Computed values

Compound & Space group & Case & experimental value & Functional & Result \\
\hline
thorium nitride chloride & No. 129 & Se substitutional on Cl (SeCl), 1 in every 16 substituted & undoped ThNCl (P4/nmm): band gap = 3.79 eV (UV-vis diffuse reflectance) & HISS & calculated maximum gap around the Fermi energy 3.855 eV; calculated HOMO-LUMO energy gap ΔE$_{HL}$ 0.000 eV; net magnetic moment of the simulation cell (spin only) 1 μB; maximum site-projected spin moment 0.259 μB \\
Mg$_{3}$Zn$_{3}$S$_{4}$Se$_{2}$ & No. 8 & neutral Mg on the Se site (MgSe) (next to 1 Mg and 3 Zn), supercell of 36 atoms & - & r2SCAN+rVV10 & calculated maximum gap around the Fermi energy 1.366 eV; calculated HOMO-LUMO energy gap ΔE$_{HL}$ 1.366 eV \\
copper bismuth oxide (CuBiO$_{2}$) & No. 71 & S substitutional on O (SO), 1 in every 16 substituted & - & MN15 & calculated maximum gap around the Fermi energy 3.421 eV; calculated HOMO-LUMO energy gap ΔE$_{HL}$ 3.421 eV \\
copper aluminium ditelluride & No. 122 & In substitutional on Al (InAl), 1 in every 8 substituted & undoped CuAlTe2 (I-42d): band gap = 2.06 eV (approximate) & PBE0 & calculated maximum gap around the Fermi energy 2.502 eV; calculated HOMO-LUMO energy gap ΔE$_{HL}$ 2.502 eV \\